DFT results

PBEsol predicts that the (11-20) facet of NaCd4As3 (R-3m, rhombohedral) (4.4 Å thick film) has a theoretical minimum direct band gap of 0.558 eV.

HSE06 gives the (11-20) facet of SrIn2SnO6 (R-3, rhombohedral) (8.3 Å thick film) a theoretical minimum direct band gap of 3.305 eV.

r²SCAN+D3(BJ) predicts that Cd2OS (Cm, monoclinic) has a theoretical minimum direct band gap of 0.623 eV.

HSE06 gives the (001) facet of Ba2Se3 (P-1, triclinic) (19.5 Å thick film) a theoretical minimum direct band gap of 2.567 eV.

HSE06 gives the (110) facet of Pb2CdSeTe2 (C2/m, monoclinic) (4.2 Å thick film) a theoretical minimum direct band gap of 2.107 eV.

HSE06 predicts that GaAl3P3As (P3m1, trigonal) has a theoretical minimum direct band gap of 2.339 eV.

LDA predicts that the (100) facet of RbCl3 (P-1, triclinic) (22.0 Å thick film) has a theoretical minimum direct band gap of 2.194 eV.

r2SCAN predicts that the (11-20) facet of AlB3As4 (R3m, rhombohedral) (3.5 Å thick film) has a theoretical minimum direct band gap of 1.911 eV.

HSE06 gives Pb3SnS3Se (R3m, rhombohedral) a theoretical minimum direct band gap of 0.522 eV.

HISS gives the (100) facet of Pb3Sn2SeTe4 (I4/mmm, tetragonal) (8.9 Å thick film) a theoretical minimum direct band gap of 1.024 eV.

HSE06 predicts that Cs2NiH4 (I4/mmm, tetragonal) has a theoretical minimum direct band gap of 2.908 eV.

r2SCAN gives ordered Sc0.75Ga0.25N (C2/m, monoclinic) a theoretical minimum direct band gap of 1.690 eV.

HSE06 gives the (11-20) facet of rhombohedral perovskite barium cerate (9.4 Å thick film) a theoretical minimum direct band gap of 4.032 eV. Measurements on bulk BaCeO3 (Pnma) find a band gap of 4.1 eV (optical absorption).

HSE03 predicts that the (11-20) facet of ScSH (P-6m2, hexagonal) (5.2 Å thick film) has a theoretical minimum direct band gap of 1.607 eV.

r²SCAN+rVV10 gives the (11-20) facet of CsAcS2 (R-3m, rhombohedral) (11.1 Å thick film) a theoretical minimum direct band gap of 2.554 eV.

HSE06 gives the (11-20) facet of Sr2AuN (R-3m, rhombohedral) (5.7 Å thick film) a theoretical minimum direct band gap of 0.452 eV.

HSE06 predicts that the (010) facet of Ca2ZrO4 (Pbam, orthorhombic) (19.6 Å thick film) has a theoretical minimum direct band gap of 4.650 eV.

PBEsol gives the (100) facet of Cs2TlCl5 (I4mm, tetragonal) (11.6 Å thick film) a theoretical minimum direct band gap of 2.379 eV.

r²SCAN+rVV10 gives the (100) facet of BPSe4 (I-4, tetragonal) (11.2 Å thick film) a theoretical minimum direct band gap of 1.462 eV.

HISS gives the (110) facet of CdZnSSe (Pmn2_1, orthorhombic) (14.0 Å thick film) a theoretical minimum direct band gap of 2.895 eV. In the lab, Cd0.5Zn0.5S0.5Se0.5 (wurtzite, P63mc) shows a band gap of 2.45 eV (film, 300 K, optical transmission).

r²SCAN+D3(BJ)-ATM gives the (100) facet of RbLi2F3 (I4/mmm, tetragonal) (3.9 Å thick film) a theoretical minimum direct band gap of 6.667 eV.

HISS gives the (001) facet of Na2ThAg2Se4 (C2/m, monoclinic) (6.9 Å thick film) a theoretical minimum direct band gap of 2.348 eV.

HSE06 gives the (100) surface of SnTaO3 (C2) (5.2 Å film) a theoretical minimum direct band gap of 1.931 eV.

HISS gives the (100) facet of Al3PAs2 (C2, monoclinic) (5.9 Å thick film) a theoretical minimum direct band gap of 1.264 eV.

PBEsol gives the (100) facet of CsAgSe4 (P2_12_12_1, orthorhombic) (8.6 Å thick film) a theoretical minimum direct band gap of 0.560 eV. In the lab, bulk CsAgSe4 (P212121) shows a band gap of 1.63 eV (optical diffuse reflectance).

HISS+SOC gives LaAgOSe (P4/nmm, tetragonal) a theoretical minimum direct band gap of 2.457 eV and a hole effective mass mh* harmonically averaged over directions of 0.515 m_e.

LAK gives Pb2SnS2Te (P-3m1, trigonal) a theoretical minimum direct band gap of 0.728 eV.

HSE03 gives the (010) surface of CuCd2GaS4 (Cm) (5.8 Å film) a theoretical minimum direct band gap of 1.746 eV.

r2SCAN predicts that a slab cut parallel to the (11-20) plane of ScCuO2 (approx. thickness 10 Å, Al instead of the outermost Sc) has a theoretical minimum direct band gap of 2.512 eV.

HSE06 predicts that the (010) surface of MgSnZn2O4 (Cm) (8.4 Å film) (remark: doubtful: the cells may differ in a second way, such as a distortion that only some of them made, so their differences needn't come from the stated change) has a theoretical minimum direct band gap of 1.938 eV.

HISS predicts that the (110) surface of Sr3CaS4 (P4/mmm) (11.8 Å film) has a theoretical minimum direct band gap of 3.983 eV.

HSE06 gives Na2CdGeO4 (I-4, tetragonal) a theoretical minimum direct band gap of 3.973 eV and a hole effective mass mh* harmonically averaged over directions of 2.858 m_e.